First-principles data

LDA predicts that a 2D slab of Mo2S3Se (Cm) (N = 2 layers) (remark: doubtful) has an ionisation energy of 5.89 eV.
HSE06@PBE gives a 2D slab of α-tin monosulfide (Pnma) (N = 3 layers) an ionisation energy of 4.79 eV. Experimentally, SnS (Pnma) has an ionisation energy of 4.71 eV (single crystal, 300 K, XPS).
r²SCAN+rVV10 gives the (11-20) surface of WSiC2 (P3m1) (thickness t = 4.6 Å) an ionisation energy of 4.92 eV.
r²SCAN+D3(BJ) gives the (10-10) surface of wurtzite magnesium telluride (thickness t = 16.0 Å) an ionisation energy of 6.11 eV.
LAK predicts that the (11-20) surface of BiSb (bismuth antimonide) (R3m) (thickness t = 6.7 Å) has an ionisation energy of 4.49 eV.
r2SCAN gives the (010) surface of SrTaNO2 (Pmc21) (thickness t = 23.0 Å) an ionisation energy of 5.70 eV.
PBEsol gives the (010) surface of demicheleite-(I) (bismuth sulfoiodide) (thickness t = 4.2 Å) an ionisation energy of 6.44 eV. Measurements on BiSI (Pnma) find an ionisation energy of 6.1 eV (approximate, BiOI contamination on sample surface).
LDA gives the (11-20) surface of Ga3P2As (P3m1) (thickness t = 3.9 Å) an ionisation energy of 5.54 eV.
LDA predicts that the (101) surface of Bi2O2Se (bismuth oxyselenide) (I4/mmm) (thickness t = 3.7 Å) has an ionisation energy of 5.23 eV. In the lab, Bi2O2Se (I4/mmm) shows an ionisation energy of 5.1 eV (n-type, valence band level).
r²SCAN+D3(BJ) gives a 2D slab of Sb2Se3 (antimony selenide) (Pnma) (1-layer-thick film) an ionisation energy of 5.33 eV. When Sb2Se3 (orthorhombic, Pbnm setting, Pnma) is measured, the ionisation energy is 5.13 eV ((100) face, XPS valence band edge and secondary electron cut-off).
PW91 predicts that the (11-20) surface of Al2NP (P3m1) (8.7 Å film) has an ionisation energy of 4.94 eV.
rSCAN predicts that a sheet of Mg4I5Br3 (Cm) (2 layers) has an ionisation energy of 6.79 eV.
LDA gives the (010) surface of HfZrO4 (HZO) (Pc) (thickness t = 5.0 Å) an ionisation energy of 7.38 eV.
PBE predicts that the (001) surface of HfNF (P-1) (thickness t = 5.3 Å) has an ionisation energy of 5.09 eV.
HSE06 predicts that the (110) surface of 3C-aluminum nitride (thickness t = 9.3 Å) has an ionisation energy of 6.55 eV. In experiments on AlN (P63mc), the ionisation energy is 9.5 eV (air-exposed epitaxial film, unchanged after sputter and anneal, synchrotron ARUPS).
LDA gives the (0001) surface of beta-silicon nitride (thickness t = 7.3 Å) an ionisation energy of 6.20 eV.
LDA gives a 2D slab of ZrSSe (P-3m1) (1-layer-thick film) (remark: doubtful) an ionisation energy of 5.95 eV.
r2SCAN predicts that the (11-20) surface of wurtzite SnC (P63mc) (10.7 Å film, hydrogen-capped) has an ionisation energy of 4.71 eV.
HSE06@PBE gives the (100) surface of SrCa2F6 (I4/mmm) (thickness t = 5.9 Å) an ionisation energy of 8.18 eV.
PBEsol gives the (100) surface of In4GaSb5 (Imm2) (thickness t = 4.6 Å) an ionisation energy of 4.82 eV.
HSE06@PBE predicts that the (110) surface of Cd3SeS2 (Cmc21) (thickness t = 6.3 Å) has an ionisation energy of 6.64 eV.
r2SCAN gives a 2D slab of WS2 (tungsten disulfide) an ionisation energy of 5.88 eV.
LDA gives a 2D slab of Ge2NI (Pmn21) (N = 2 layers) an ionisation energy of 5.31 eV.
PBE+D3(BJ) gives a sheet of MoSeS (P-3m1) (2 layers) an ionisation energy of 5.77 eV.